PET-OMat-S (machine-learned potential) run on KMo₂AgC₂ (P-6m2), (11-20) surface, 6.2 Å film finished: surface energy per unit area = 0.97 J/m^2
revPBE run on PdPtSi2 (Pmn21), (100) surface, 3.6 Å film (remark: doubtful: it includes the strain energy of another functional's geometry) finished: surface energy per unit area = 1.08 J/m^2
HSE06@PBE run on zinc blende CdS, (110) surface, 16.8 Å film finished: theoretical direct gap Eg,dir = 2.178 eV [measured: bulk CdS (F-43m): band gap = 2.5 eV]
PBE+D3(BJ) run on InNbSe₂Te₂ (P2/m), substitutional I impurity at the Te site, 12.5% I finished: electronic density of states near the Fermi level (within about 0.4 eV) = 0.404 states/eV per atom
PET-OMat-S (machine-learned potential) run on ordered AgCd₀.₅Hg₀.₅AsS₃ (P1) finished: atomic volume = 23.6 Å^3/atom
HSEsol run on marcasite-type RuTe2 (Pnnm) finished: theoretical band-gap energy = 1.03 eV [measured: RuTe2 (phase not stated): band gap = 0.25 eV]
PET-OMat-S (machine-learned potential) run on AlInGa2S6 (R3) finished: formation enthalpy = -0.61 eV atom⁻¹
PBEsol run on ordered KCl₀.₆Br₀.₄ (R-3m), (11-20) surface, 4.5 Å film finished: surface energy per unit area = 0.23 J/m^2
PBEsol run on GeSiN₂O (Cm), neutral N vacancy (next to 2 Ge and 1 Si), 30-atom cell, from the pure elements (remark: doubtful) finished: E_f = 3.81 eV
PBEsol run on ordered Ba₀.₂₅Sr₀.₇₅F₂ (C2/m) finished: Voigt–Reuss–Hill shear modulus = 31.10 GPa, VRH-averaged elastic modulus E = 81.21 GPa, Poisson's ratio (Hill) = 0.305
rSCAN run on Cs₆CuAgO₂ (P-6m2) finished: theoretical band-gap energy = 1.70 eV
PBEsol run on In₅GaTe₆, ultrathin sheet finished: EA = 3.92 eV